Calculated properties

| Compound | Symmetry | System | Functional | Remark | Result | measured |
|---|---|---|---|---|---|---|
| Sr4SeTe2S | Cmmm | - | LDA+SOC | - | hole mass (harmonic mean over directions) 0.297 m_e; shear modulus (Hill average) 27.66 GPa; Young's modulus (Hill average) 68.81 GPa; highest zone-centre vibration of the computed cell 180.5 cm⁻¹; energy of mixing from Sr4SeTe3 and Sr4SeS3 in the Cmmm structure 58.08 meV/atom; Poisson's ratio (Hill average) 0.244 | - |
| CsKTl₂O₂ | Cm | - | MACE-MPA-0 (machine-learned potential) | - | lowest optical phonon at the zone centre (negative if imaginary) 36.76 cm⁻¹ | - |
| rock-salt SrO | Fm-3m | +0.75% uniaxial strain along [001] | LDA | - | computed smallest direct gap 3.149 eV | SrO (Fm-3m): smallest direct gap = 5.79 eV (at X, at an unstated temperature, by optical measurements, on a single crystal) |
| Zr₃RhGa₃Ge₂ | P-62m | - | PBEsol | - | density of states within about 0.2 eV of the Fermi level 0.738 states/eV per atom; elastic constant C11 138.8 GPa; elastic constant C12 145.3 GPa; elastic constant C13 120.5 GPa; elastic constant C33 205.8 GPa; elastic constant C44 49.14 GPa | - |
| PbGe2Si5 | Pmm2 | - | optB88-vdW | - | energy of formation 0.2 eV per atom | - |
| PtCoO2 | R-3m | at 10 GPa | r²SCAN | - | change in volume -3.526 % | - |
| PtAu2 | C2/m | -2.4% uniaxial strain along [100] | r²SCAN | - | volume 17 Å³ per atom | - |
| Zr₂Ir₃In₂ | R-3m | - | PET-OMat-S (machine-learned potential) | - | lowest optical phonon at the zone centre (negative if imaginary) 68.87 cm⁻¹ | - |
| Ti₂NbIr | P4₂/mmc | - | SevenNet-l3i5 (machine-learned potential) | - | volume 16 Å³ per atom | - |
| BaGa₃In | I4mm | - | PET-OMAD-S (machine-learned potential) | - | energy of formation -0.4 eV per atom | - |
| BiCuOTe | P4/nmm | - | r²SCAN | - | shear modulus (Hill average) 26.68 GPa; Young's modulus (Hill average) 71.62 GPa; elastic constant C11 137.2 GPa; elastic constant C12 52.91 GPa; elastic constant C13 52.63 GPa; elastic constant C33 98.64 GPa | - |
| Al₃P₂As | I-4m2 | (001) in-plane biaxial strain of +3% | r2SCAN+D4 | - | energy relative to the unstrained cell 14.82 meV/atom; mean in-plane stress, positive in tension 3.672 GPa | - |
| Ti₂PdAu₃ | P4mm | at the lattice parameters of Zr₂PdAu₃ | MACE-MPA-0 (machine-learned potential) | - | lowest optical phonon at the zone centre (negative if imaginary) 51.11 cm⁻¹ | - |
| alpha-VIr | - | - | r2SCAN+SOC | - | density of states within about 0.2 eV of the Fermi level 0.531 states/eV per atom; mean Fermi velocity 2.950 10⁵ m/s | - |
| NaIrF₆ | R-3 | - | PBEsol | doubtful: two programs disagree under PBEsol | Poisson's ratio (Hill average) 0.071; longitudinal speed of sound in a polycrystal 1.676 km/s; elastic Debye temperature 145.8 K | - |
| La2MnCoSi6 | Amm2 | -2.25% biaxial strain in the (001) plane, other dimensions held | HSE06 | - | computed band gap 0.0 eV | - |
| In₃PAsSb | Cm | - | SevenNet-0 (machine-learned potential) | - | lowest optical phonon at the zone centre (negative if imaginary) 33.47 cm⁻¹ | - |
| BaCa₄Cd | P4/mmm | (001) in-plane biaxial strain of -3% | HSE06 | - | volume 42 Å³ per atom | - |
| Ta₆CN₅ | R32 | - | LDA | - | density of states within about 0.4 eV of the Fermi level 0.305 states/eV per atom | - |
| CuAl2-type diiron boride | - | 16 GPa | r²SCAN | - | density of states within about 0.2 eV of the Fermi level 0.488 states/eV per atom; spin polarisation near the Fermi level -37.56 %; largest spin moment on one atom 2.378 μB | Fe2B (tetragonal CuAl2-type, I4/mcm) at ambient pressure: ordered moment = 1.9 μB (for Fe) |
| Nb₂WCN₂ | Amm2 | shear strain of +1.5% between the [010] and [001] directions | PBEsol | - | lowest optical phonon at the zone centre (negative if imaginary) 158.1 cm⁻¹ | - |
| KAuSe | Cmcm | - | OFR2 | - | volume 29 Å³ per atom | volume = 29.27 Å³/atom (diffraction) |
| aluminum niobate | Pnc2 | +2.4% uniaxial deformation along [100], cell otherwise fixed | HSE06+BSE | - | binding energy of the lowest direct exciton 0.861 eV; energy of the lowest bright exciton 4.076 eV; refractive index at 589 nm with excitons 2.288 | - |
| L12 ZrRh3 | Pm-3m | - | LDA | without LO-TO splitting | top optical phonon 223 cm⁻¹ | - |